First-principles data

elemental selenium (Se) (#152), under biaxial strain of +2% in the (0001) plane by HSE06 => calculated minimum direct band gap 1.434 eV; vs experimental value: unstrained Se (P3221): smallest direct gap 1.95 eV (at an unstated temperature)
SnGe2SiO8 (C2/m), +1.5% biaxial strain in the (001) plane by PBE0@PBE => calculated bandgap energy 4.60 eV
WMo3C4 (#194), under biaxial strain of +2.4% in the (0001) plane by r2SCAN => unit-cell edge length a 5.973 Å, lattice constant c 5.632 Å, ρ 9.919 g/cm^3, avg. NN distance r_NN 2.222 Å, shortest W–neighbor distance in the first coordination shell 2.217 Å, distance from W to its farthest first-shell neighbor 2.217 Å
WMoTe4 (#187) by rSCAN (remark: doubtful) => directionally averaged hole effective mass (harmonic mean) 0.543 m0
Al2PAs (R3m), -0.5% uniaxial strain along [1-100] by GFN1-xTB (tight binding) => elastic strain energy 0.154 meV/atom, σ (uniaxial, tension positive) -0.461 GPa
LuNi2F8 (#121) by r2SCAN => magnetic moment 0.46 μB/atom
B2 PdCu (Pm-3m), at 3 GPa by EAM (force field) => atomic volume 13.4 Å^3/atom; vs experimental value: PdCu (Pm-3m) at ambient pressure: volume 13.34 Å³/atom (diffraction)
demicheleite-(I) (bismuth thioiodide), uniaxial strain ε = -1.5% along [100] by r2SCAN+D3(BJ) => distance from S to its farthest first-shell neighbor 2.748 Å, average transverse strain 0.327 %
Ga2AlBAs4 (#156), uniaxial strain ε = -4.5% along [1-100] by PBEsol => average transverse strain 1.068 %
TaWS3Se (#156) by PBE+D3(BJ) => formation energy from the elements -0.95 eV atom⁻¹
SnSiO4 (#65), ε_biax = +1.5% in the (010) plane, all other strains zero by PBE => calculated bandgap energy 1.49 eV
SnSi2C3 (#156) by PW91 => average electron effective mass 0.31 m0
GaSbSe2Te (#160), lattice parameters set to InSbSe2Te values by PBE+D3(BJ) => avg. NN distance r_NN 2.784 Å, mean distance between the gallium site and the 3 closest atoms 2.640 Å
RuPt (#187), 8 GPa by r2SCAN => change in cell volume -2.454 %
KLaSiS4 (#11) by r2SCAN => atomic volume 26.0 Å^3/atom
PtCuAl2 (#8) by SevenNet-0 (machine-learned potential) => formation energy from the elements -0.64 eV atom⁻¹
ZrTiH2 (Pm), -1.5% biaxial strain in the (001) plane by PET-MAD-S 1.6 (machine-learned potential) => elastic strain energy 3.216 meV/atom, mean in-plane stress σ_∥ (positive = tensile) -3.007 GPa
Sr3CrN3 (#176), 2.5 GPa by PBE => density of states N(E) averaged over approximately E_F ± 0.4 eV 0.286 states/eV per atom
Li2VNbO6 (#225) by revTPSS (remark: doubtful) => directionally averaged hole effective mass (harmonic mean) 1.629 m0
InBPAs (#6) by LDA => density of states N(E) averaged over approximately E_F ± 0.4 eV 0.094 states/eV per atom
plumbous oxide (PbO) (#129) by HSE06+SOC => calculated minimum direct band gap 3.029 eV; vs experimental value: smallest direct gap 2.84 eV (300 K, optical absorption)
TiSnS2Se2, two-dimensional crystal by PBE => formation energy from the elements -0.72 eV atom⁻¹
GeSiN2O (#8), under biaxial strain of -0.75% in the (100) plane by LDA => average electron effective mass 0.42 m0
In3Ga5Sb8 (#6), uniaxial strain ε = +1% along [001] by PBE => atomic volume 32.6 Å^3/atom